First-principles data

| formula | symmetry | system | method | result | measured |
|---|---|---|---|---|---|
| rock-salt mercuric telluride | - | at 1 gigapascals | DFT (r2SCAN) | lattice parameter a 6.061 Å; ρ 9.792 g/cc; avg. NN distance r_NN 3.030 Å; d_min(Hg–first shell) 3.030 Å; longest Hg bond length in the first coordination shell 3.030 Å; relative volume change -1.790 % | HgTe (zincblende, F-43m) at ambient pressure: density 8.21 g/cm³ |
| PdNiBaP4 | I-4m2, no. 119 | - | DFT (r2SCAN) | lattice parameter a 6.678 Å; cell length c 5.872 Å; ρ 5.407 g/cc; avg. NN distance r_NN 2.393 Å; d_min(Ba–first shell) 3.261 Å; longest Ba bond length in the first coordination shell 3.780 Å | - |
| C4Cl3CoO4Si | R3, no. 146 | - | HSE06+D3 | lattice parameter a 10.02 Å; cell length c 8.971 Å; ρ 1.952 g/cc; avg. NN distance r_NN 1.469 Å; d_min(O–first shell) 1.135 Å; longest O bond length in the first coordination shell 1.142 Å | - |
| Ga2Al5As4Sb3 | R3m | - | DFT (r2SCAN) | lattice parameter a 4.164 Å; cell length c 71.43 Å; ρ 4.362 g/cc; avg. NN distance r_NN 2.510 Å | - |
| Li2CaZrAs4 | P4mm | - | DFT (r2SCAN) | lattice parameter a 3.797 Å; cell length c 10.59 Å; ρ 4.839 g/cc; avg. NN distance r_NN 2.682 Å; d_min(Ca–first shell) 3.001 Å; longest Ca bond length in the first coordination shell 3.185 Å | - |
| Sn4CuAg4Au | Pm, no. 6 | - | DFT (PBEsol) | lattice parameter a 5.921 Å; b-axis length 4.622 Å; cell length c 7.598 Å; ρ 9.375 g/cc; avg. NN distance r_NN 2.764 Å; β (conventional cell) 96.38 degrees | - |
| MoNbTe4 | P-3m1, no. 164 | biaxial ε_∥ = +2%, (0001) plane | r2SCAN+rVV10 | lattice parameter a 3.689 Å; cell length c 27.72 Å; ρ 7.108 g/cc; avg. NN distance r_NN 2.777 Å; d_min(Te–first shell) 2.753 Å; longest Te bond length in the first coordination shell 2.802 Å | - |
| InRbI4O12 | C2, no. 5 | biaxial ε_∥ = +0.5%, (001) plane | DFT (r2SCAN) | lattice parameter a 13.27 Å; b-axis length 5.582 Å; cell length c 8.993 Å; ρ 4.791 g/cc; avg. NN distance r_NN 1.885 Å; d_min(O–first shell) 1.787 Å | - |
| Al3Ag4 | I4mm, no. 107 | biaxial ε_∥ = +1.2%, (001) plane | DFT (r2SCAN) | lattice parameter a 2.891 Å; cell length c 27.98 Å; ρ 7.279 g/cc; avg. NN distance r_NN 2.821 Å; d_min(Ag–first shell) 2.782 Å; longest Ag bond length in the first coordination shell 2.942 Å | - |
| C4H5N3O5 | P-1, no. 2 | biaxial ε_∥ = -3.6%, (001) plane | r2SCAN+D3(BJ) | lattice parameter a 5.950 Å; b-axis length 6.594 Å; cell length c 8.580 Å; ρ 1.865 g/cc; avg. NN distance r_NN 1.138 Å; d_min(N–first shell) 1.033 Å | C4H5N3O5 (P-1): a = 6.302, b = 6.923, c = 8.233 Å (single crystal, 170 K, single-crystal X-ray diffraction, on the paper's own axes) |
| 1T-HfTe2 | P-3m1 | -3.6% biaxial strain in the (0001) plane | r2SCAN+D3(BJ) | lattice parameter a 3.822 Å; cell length c 6.879 Å; ρ 8.274 g/cc; avg. NN distance r_NN 2.852 Å; d_min(Hf–first shell) 2.852 Å; longest Hf bond length in the first coordination shell 2.852 Å | unstrained HfTe2 (hexagonal, P-3m1): a = 3.95, c = 6.66 Å |
| Sn2CdPb2S5 | R-3m, no. 166 | biaxial ε_∥ = +1%, (0001) plane | hybrid DFT (HSE06) | lattice parameter a 4.150 Å; cell length c 49.62 Å; ρ 6.222 g/cc; avg. NN distance r_NN 2.895 Å; d_min(Sn–first shell) 2.911 Å; longest Sn bond length in the first coordination shell 2.916 Å | - |